First-principles data

Experiment gives SnSe2 (P-3m1) a volume of 25.74 Å³/atom (diffraction).
Q: What does MACE-MPA-0 (machine-learned potential) give for SnSe2 (tin diselenide) (P4_2/mnm)?
A: The volume per atom is 28.3 A^3/atom.